Computed values

triclinic MnCr2V3(PO4)6 in P1 by HSE06 -> calculated band gap Eg 1.6 eV
TaSbF10 in P-1 by HSE06 -> calculated band gap Eg 7.4 eV
monoclinic CeBiFe2O6 in Pc by r2SCAN+U -> electron effective mass me* at 12° from c 8.2 m₀, effective electron mass in the b direction 10 m₀, mn* at 12° to the bc-plane normal 12 m₀
orthorhombic ScZr3Ru4 in Pmmm by r²SCAN -> per-atom electron population of the occupied Sc(3d) states 1.8, Sc 3d-band center vs. EF (occupied states) -2.12 eV, per-atom electron population of the occupied Zr(4d) states 2.9, Zr 4d-band center vs. EF (occupied states) -2.66 eV, per-atom electron population of the occupied Ru(4d) states 7.4, Ru 4d-band center vs. EF (occupied states) -2.36 eV
Sc4ZrIn3 in I4/mmm by r²SCAN -> cell volume per atom 23 Å³/atom
tetragonal BaFe4Sb2O12 in I4/m by r2SCAN+U -> calculated direct band gap 2.60 eV, calculated band-gap energy (incl. SOC) 2.59 eV
orthorhombic Mg8GaAl2 in Immm by r²SCAN -> PDOS(EF) of gallium 4s orbitals per eV per atom of Ga 0.057, PDOS(EF) of gallium 4p orbitals per eV per atom of Ga 0.43, PDOS(EF) of aluminum 3p orbitals per eV per atom of Al 0.47
tetragonal Y2MgSi2 in P4/mbm by r²SCAN -> volume-normalised absorption cross-section of a small spherical particle in water over 400–700 nm 12 μm²/μm³, volume-normalised absorption cross-section of a small spherical particle in water over 700–1350 nm 5.2 μm²/μm³
orthorhombic Mg2MoGa3 in Cmcm by r²SCAN -> L* value 74, CIELAB a* -2, CIELAB yellow-blue coordinate b* 1, chroma C* 2
BaMg2Zn2Ge2 in R-3m by r²SCAN -> L* value 77, CIELAB a* 2, CIELAB yellow-blue coordinate b* -5, chroma C* 5
Hf3Co in Imm2 by r²SCAN -> PDOS(EF) of hafnium 5d orbitals per eV per atom of Hf 0.78, PDOS(EF) of cobalt 3d orbitals per eV per atom of Co 0.41
tetragonal Ba4HfAs4 in P4_2/nmc by r2SCAN+rVV10 -> arsenic 4p band centre (filled states only, valence band top at zero) -1.30 eV
cubic BiCu3O4 in Pm-3n by r2SCAN+U -> Cu local moment 0.43 μB, O local moment 0.20 μB
Cu2AlF6 in Pnnm by r2SCAN+U -> modulus of the aluminum nuclear quadrupole coupling e²Qq/h 1.64 MHz, highest pure quadrupole resonance frequency of aluminum 0.490 MHz
triclinic CaVO3 in P-1 by r2SCAN+U -> mean Bader basin volume V_Bader of Ca 11.6 Å^3, mean Bader basin volume V_Bader of V 7.1 Å^3, mean Bader basin volume V_Bader of O 13.6 Å^3
TlPuO(AsO4) in C2/c by HSE06 -> calculated direct band gap 2.78 eV
CaNi2O4 in C2/c by r2SCAN+U -> electron effective mass m* 3.30 m₀
Sc3ZnAl in Cmcm by r²SCAN -> E_form -0.3 eV per atom
cubic TiTa3C4 in Pm-3m by r²SCAN -> average Bader charge of Ti 1.75 e, average Bader charge of Ta 2.04 e, average Bader charge of C -1.97 e
rhombohedral SrRhCuZn in R3m by r²SCAN -> mean Bader basin volume V_Bader of Sr 21.1 Å^3, mean Bader basin volume V_Bader of Rh 25.8 Å^3, mean Bader basin volume V_Bader of Cu 18.7 Å^3, mean Bader basin volume V_Bader of Zn 18.3 Å^3
orthorhombic Y2NiCu in Amm2 by r²SCAN -> G-modulus 23.9 GPa, modulus of elasticity 64.8 GPa, negative ratio of transverse to axial strain 0.36, mass per unit volume 6.00 g/cm^3, bulk modulus under hydrostatic loading 75.4 GPa, universal anisotropy index A^U 0.33
trigonal La2Pd6Si in P-3m1 by r²SCAN -> per-atom electron population of the occupied Si(3p) states 2.6, Si 3p-band center vs. EF (occupied states) -4.15 eV
hexagonal Cs2S2O6 in P6_3mc by r²SCAN -> cell volume per atom 20 Å³/atom; vs experimental value: volume 20.19 Å³/atom (diffraction)
tetragonal Sc5Se4 in I4/m by r²SCAN (remark: metallic, and in good metals electrons carry most of the heat) -> ratio of bulk modulus to shear modulus 2.44, speed of longitudinal sound waves 4.75 km/s, transverse acoustic velocity 2.44 km/s, mean sound speed 2.74 km/s, ΘD 286 K, κL,min 0.66 W/mK
trigonal Na2IrBr6 in P-31m by r2SCAN+rVV10 -> calculated band gap Eg 0.0 eV
triclinic C13H11NS2 in P-1 by r2SCAN+rVV10 -> cell volume per atom 10 Å³/atom
monoclinic BaPd2Te4 in P2_1/m by r2SCAN+rVV10 -> mean Bader basin volume V_Bader of Ba 29.4 Å^3, mean Bader basin volume V_Bader of Pd 23.2 Å^3, mean Bader basin volume V_Bader of Te 35.1 Å^3
KUH2Br8 in P-1 by r2SCAN+rVV10 -> net magnetic moment μ 0.0 μ_B/atom
orthorhombic U2O(PO4)2 in Cmce by HSE06 -> max abs(m) in U atomic spheres 1.60 μB
Mg6Au5As in Immm by r²SCAN -> hyperbolic window width 0.00 eV, interband ε2 averaged over 800–2500 nm 68
orthorhombic Au10Zn2Bi in Fmmm by r²SCAN -> volume-normalised absorption cross-section of a small spherical particle in water over 400–700 nm 18 μm²/μm³, volume-normalised absorption cross-section of a small spherical particle in water over 700–1350 nm 3.7 μm²/μm³
monoclinic CuP2TeO8 in P2_1/m by r²SCAN -> electron effective mass along a direction 10° from [101] 4.3 m₀, effective electron mass in the b direction 12 m₀, electron mass 26° off the a-axis 50 m₀